Calculated properties

Formula; Space group; Case; Method; Result; measured
NaMoO3; P-1; -; r2SCAN+U; V/N 11.4 Å^3/atom; -
Ca1 Mn1 Si1; P4/nmm; -; GGA-PBE; "ρ 3.40 g/cm3; signed distance to the hull of all other phases (positive above) 45 meV per atom; atomization energy per atom 3.83 eV/atom; electronic density of states at the Fermi level N(E_F) 0.40 per eV per atom"; -
Fe1 K1 O2; P2_12_12_1; -; r2SCAN+U; computed band gap E_g 3.58 eV; -
O5 Ru1 Sr1 V1; C2/c; -; r2SCAN meta-GGA; net magnetic moment μ 0.12 μ_B/atom; -
MnAsO4·H2O; C2/c; -; r2SCAN+U+rVV10; computed lowest direct bandgap 2.26 eV; -
Ge1 Li4 O5; Pmn2_1; -; r2SCAN meta-GGA; net magnetic moment μ 0.00 μ_B/atom; -
CsV2O5; P4/n; -; r2SCAN+U; ρ 3.44 g/cm3; CsV2O5 (monoclinic, P21/c): density = 3.87 g/cm³
Pb2 Pt1; I4/mcm; -; r2SCAN meta-GGA; compression modulus 83 GPa; -
Sr2MnWO6; P21/c; -; r2SCAN+U; "ρ 6.53 g/cm3; signed distance to the hull of all other phases (positive above) -43 meV per atom"; Sr2MnWO6 (cubic, (NH4)3FeF6 type, Fm-3m): density = 6.59 g/cm³ (calculated from lattice constant)
Cl6 Fe1 Mn2; P4_2/mnm; -; r2SCAN+U; V/N 22.5 Å^3/atom; -
Al2 S4 Zn1; I-4; -; r2SCAN meta-GGA; net magnetic moment μ 0.00 μ_B/atom; -
Cl3 H3 N1 P1; P-1; non-spin-polarized; r2SCAN+D4; V/N 18.0 Å^3/atom; -
Fe3 Ir2; R-3m; -; r2SCAN meta-GGA; formation energy per atom -0.09 eV/atom; -
MgZr2Co2Si3; Cmcm; -; r2SCAN meta-GGA; "ρ 5.54 g/cm3; signed distance to the hull of all other phases (positive above) 49 meV per atom; atomization energy per atom 5.23 eV/atom; electronic density of states at the Fermi level N(E_F) 0.29 per eV per atom"; -
β-NaFeO2-type MgSiN2; -; -; GGA-PBE; computed lowest direct bandgap 4.38 eV; MgSiN2 (Pna21): smallest direct gap = 6.35 eV (film, optical transmittance)
Cs2OsI6; I4/mmm; -; r2SCAN meta-GGA; net magnetic moment μ 0.00 μ_B/atom; -
Be2CoMnO4; I-4; -; r2SCAN meta-GGA; V/N 9.1 Å^3/atom; -
NiV2S4; C2/m; no spin; r2SCAN meta-GGA; V/N 14.7 Å^3/atom; -
Ba3 Mn1 O4; R-3c; -; r2SCAN+rVV10; V/N 18.6 Å^3/atom; -
B1 ScS; -; non-spin-polarized; GGA-PBE; "ρ 3.60 g/cm3; atomization energy per atom 5.48 eV/atom; electronic density of states at the Fermi level N(E_F) 0.54 per eV per atom"; ScS (NaCl type, Fm-3m): density = 3.66 g/cm³ (298 K)
Cs1 Cu1 Se3 Zr1; Cmcm; -; r2SCAN meta-GGA; "modulus of rigidity (G) 24 GPa; modulus of elasticity in tension 59 GPa"; -
Ag1 P2; P2_1/c; -; HSE06 hybrid DFT; net magnetic moment μ 0.00 μ_B/atom; -
Ba1 O4 Sr1 V1; P4/nmm; double counting: following, kelvin: 600; PBEsol+DMFT at 600 K, paramagnetic; "PM-state E_gap (DMFT) 0.0 eV; m*/m_band (DMFT) 4.4; DMFT Sommerfeld coefficient C_el/T per formula unit 30.0 mJ/(mol K²); maximum single-axis long-lived local moment of the paramagnetic phase from DMFT 0.9 μB; maximum DMFT instantaneous local moment √⟨m_z²⟩ 1.56 μB"; -
N2 O1 Si2; P4_2/m; -; HSE06 hybrid DFT; computed band gap E_g 6.30 eV; -
Li8 Si1 Sn1; P4/m; -; the RPA on formation and cohesion (on r2SCAN's orbitals); cohesive energy E_coh from ACFDT-RPA 2.23 eV/atom; -
F2 S9 Zr5; C2/m; -; r2SCAN meta-GGA; net magnetic moment μ 0.00 μ_B/atom; -
Al3 B3 Ba4 O13; P-43n; -; r2SCAN meta-GGA; "ρ 4.19 g/cm3; atomization energy per atom 6.26 eV/atom"; -
Ag1 Au2 Cl6 Lu1; P-1; -; r2SCAN meta-GGA; V/N 26.0 Å^3/atom; -
Al3 Sn3 Yb2; Pmmm; -; r2SCAN meta-GGA; formation energy per atom -0.36 eV/atom; -
Ga1 H4 Na1; I-42m; -; r2SCAN meta-GGA; "modulus of rigidity (G) 9.3 GPa; modulus of elasticity in tension 23 GPa"; -
CsYMgTe3; Cmcm; -; r2SCAN+rVV10; computed band gap E_g 2.02 eV; -
Ge1 K2 S2 Te1; C2/m; -; r2SCAN+rVV10; V/N 30.6 Å^3/atom; -